Simulation summary

* Ti8Pt (I4/mmm): GGA-PBEsol (remark: doubtful: the cell is unstable against strain in DFT) elastic modulus C11 -617.3 GPa, elastic modulus C12 899.7 GPa, elastic modulus C13 119.0 GPa, elastic modulus C33 166.5 GPa, elastic modulus C44 50.37 GPa
* H4 I2 Ni1 O2 (No. 53), P = 2.5 GPa: PBEsol+DMFT maximum dynamically screened moment of a d shell in the paramagnetic state 1.852 μ_B, largest unscreened (instantaneous) d-shell local moment 1.894 μ_B
* Ge2 O5 Sc2 (No. 164): rev-vdW-DF2 (remark: doubtful: the k-mesh, or the interpolation on it, may be too coarse) threshold energy for strong absorption (10 per micrometer) 2.362 eV
* Pb4 S3 Se2 Sn1 (No. 139): LAK directional harmonic mean hole mass ⟨1/m_h*⟩⁻¹ 0.188 mₑ
* O16 Se1 Sr2 Te1 V4 (No. 12), P = 1.5 GPa: r²SCAN atomic volume 14.6 Å³ per atom
* Au5 Mn1 (No. 59), -2.4% (100) biaxial strain: r²SCAN density of states within about 0.4 eV of the Fermi energy 0.309 states/eV per atom, spin polarization near the Fermi level -25.12 %, maximum local spin moment 4.250 μ_B
* Sr2CoPd3Zn4 (P-4m2): PBEsol+SOC calculated energy band gap 0.00 eV
* Bi2 S1 Se2 (No. 160): LDA formation energy per atom -0.38 eV per atom
* MgLa2ZrO6 (R-3): r²SCAN formation energy per atom -3.65 eV per atom
* Cd1 O8 S2 Sr1 (No. 148): r²SCAN+rVV10 (remark: doubtful: it includes the strain energy of another functional's geometry) formation energy per atom -2.07 eV per atom
* Hf1 La1 O6 Sb1 (No. 149): SevenNet-0 (machine-learned potential) atomic volume 14.7 Å³ per atom
* Cu7 Pt2 (No. 71): r²SCAN (remark: without LO-TO splitting) top zone-centre optical mode 237 cm^-1
* CuSnBi (R-3m), at 1.5 GPa: HSE (remark: doubtful) density of states within about 0.2 eV of the Fermi energy 0.307 states/eV per atom
* C6H7FO3 (P1), at 1 GPa: mBEEF electron effective mass 2.17 mₑ
* Am1 Cl3 (No. 176): PBEsol+SOC maximum local spin moment 5.641 μ_B, maximum magnitude of the site-projected orbital moment 1.769 μ_B
* cubic double perovskite Ba2YNbO6: GGA-PBEsol atomic volume 14.8 Å³ per atom; vs experimental value: volume 14.99 Å³/atom (diffraction)
* Ba3Ti2O7 (Imm2): GGA-PBEsol calculated energy band gap 2.13 eV
* Al2 Ta1 Ti2 W3 (No. 5): optB88-vdW atomic volume 16.2 Å³ per atom
* BaYAgTe3 (Cmcm): r²SCAN B_0 38 GPa
* Ca1 Ge1 N4 Si1 Zn1 (No. 82), +1% (001) biaxial strain: HSE lattice parameter a 4.911 Å, cell parameter along the c axis 7.895 Å, ρ_calc 4.572 g/cm³, nearest-neighbor distance averaged over all atoms 1.891 Å, minimum distance from Zn to its nearest neighbors 2.168 Å, maximum distance from Zn to its first-shell neighbors 2.168 Å
* C6H14N8NiO2 (No. 14), P = 8 GPa: rev-vdW-DF2 (remark: doubtful) electron effective mass 4.10 mₑ
* As1 Au1 O6 Sr2 (No. 12), +1.5% (010) biaxial strain: MACE-MPA-0 (machine-learned potential) atomic volume 14.1 Å³ per atom
* Bi1 Co1 Rh2 (No. 139), UUD spin structure: SCAN+rVV10 density of states within about 0.4 eV of the Fermi energy 0.419 states/eV per atom, spin polarization near the Fermi level -1.08 %, maximum local spin moment 2.109 μ_B, ΔE with respect to the parallel-spin start 75.08 meV per Co atom
* LuF3 (Pm-3m), +2.4% uniaxial strain along [001], other dimensions held: WC energy relative to the unstrained structure 7.197 meV per atom, uniaxial stress (+ tensile, − compressive) 4.941 GPa